DFT results

| Crystal | Symmetry | Case | Method | Result | expt. |
|---|---|---|---|---|---|
| Mg2GeSiN4 | Pc, #7 | O-for-N substitution (site 1 of 4), 1 in 16 | DFT (LDA) | unit-cell parameter a 5.046 Å; b lattice parameter 5.434 Å; unit cell dimension c 8.228 Å; average nearest-neighbor distance at the 4-coordinate dopant site 2.025 Å; relative change in volume per atom 1.166 % | - |
| cubic PdSe2 | - | P-for-Se substitution, 1 in 16 | DFT (PBE) | unit-cell parameter a 6.242 Å; average nearest-neighbor distance at the 4-coordinate dopant site 2.421 Å; relative change in volume per atom -1.346 % | - |
| beta-Si3N4 | - | - | DFT (PBEsol) | unit-cell parameter a 7.648 Å; unit cell dimension c 2.919 Å; theoretical density 3.151 g/cm³; mean nearest-neighbour distance 1.741 Å; minimum interatomic distance 1.738 Å | a = 7.608, c = 2.911 Å (β), density 3190 kg/m³, or 3.19 g/cm³ (β, theoretical pore-free density) |
| ordered W0.5Mo0.5Si2 | C2/m, #12 | Fe-for-Mo substitution, 16.7% Fe | DFT (PBEsol) | unit-cell parameter a 8.415 Å; b lattice parameter 3.190 Å; unit cell dimension c 6.378 Å; average nearest-neighbor distance at the 10-coordinate dopant site 2.568 Å; relative change in volume per atom -0.805 % | - |
| MoSSe | P-6m2, #187 | As-for-Se substitution, under +2% of biaxial strain in the (0001) plane, 1 in 8 | rev-vdW-DF2 | unit-cell parameter a 3.275 Å; unit cell dimension c 12.44 Å; average nearest-neighbor distance at the 3-coordinate dopant site 2.526 Å; relative change in volume per atom -1.294 % | - |
| GaAlPAs | Pmm2, #25 | Zn-for-Ga substitution, 1 in 8 | DFT (r2SCAN) | unit-cell parameter a 3.934 Å; b lattice parameter 3.931 Å; unit cell dimension c 5.565 Å; average nearest-neighbor distance at the 4-coordinate dopant site 2.405 Å; relative change in volume per atom -0.163 % | - |
| WMo3S3Se5 | P3m1, #156 | N-for-S substitution (site 3 of 3), 16.7% N | PBE+D3(BJ) | unit-cell parameter a 3.215 Å; unit cell dimension c 24.64 Å; average nearest-neighbor distance at the 3-coordinate dopant site 2.068 Å; relative change in volume per atom -2.322 % | - |
| Ca-Mg-Hf compound CaMg4Hf | P-6m2, #187 | - | DFT (PBE) | unit-cell parameter a 5.987 Å; unit cell dimension c 9.535 Å | - |
| ordered TiSi0.75Ge0.25 | Cmmm, #65 | - | DFT (LDA) | unit-cell parameter a 7.188 Å; b lattice parameter 8.399 Å; unit cell dimension c 3.742 Å | - |
| titanium niobium boride TiNbB4 | P6/mmm, #191 | - | DFT (PBEsol) | unit-cell parameter a 3.059 Å; unit cell dimension c 6.461 Å | - |
| SnSi5Ge6 | P3m1, #156 | In-for-Sn substitution, 1 in 4 | DFT (r2SCAN) | unit-cell parameter a 3.960 Å; unit cell dimension c 19.83 Å; average nearest-neighbor distance at the 4-coordinate dopant site 2.557 Å; relative change in volume per atom -0.352 % | - |
| Ba2AlTaO6 | P4/mmm | - | DFT (PBE) | unit-cell parameter a 4.031 Å; unit cell dimension c 8.093 Å; theoretical density 7.307 g/cm³; mean nearest-neighbour distance 2.147 Å; mean interatomic distance between tantalum and its 6 nearest neighbouring atoms 2.006 Å | - |
| Ag-In compound Ag3In | Cmmm, #65 | under +0.5% of biaxial strain in the (110) plane | DFT (PBEsol) | unit-cell parameter a 5.826 Å; b lattice parameter 5.881 Å; unit cell dimension c 4.159 Å | - |
| LuAl3O6 | R3 | In substituting for Lu, 1 in 4 | DFT (r2SCAN) | unit-cell parameter a 4.985 Å; unit cell dimension c 13.24 Å; average nearest-neighbor distance at the 6-coordinate dopant site 2.191 Å; relative change in volume per atom -0.176 % | - |
| strontium cadmium antimonide SrCd2Sb2 | P-3m1, #164 | - | DFT (PBE) | unit-cell parameter a 4.794 Å; unit cell dimension c 7.895 Å; theoretical density 5.876 g/cm³; mean nearest-neighbour distance 3.015 Å; minimum interatomic distance 2.919 Å | a = 4.709, c = 7.822 Å (diffraction) |
| antifluorite Li2Se | - | - | DFT (PBEsol) | unit-cell parameter a 5.952 Å; theoretical density 2.924 g/cm³; mean nearest-neighbour distance 2.578 Å; minimum interatomic distance 2.578 Å | a = 6.005 Å (antifluorite), density 2.91 g/cm³ |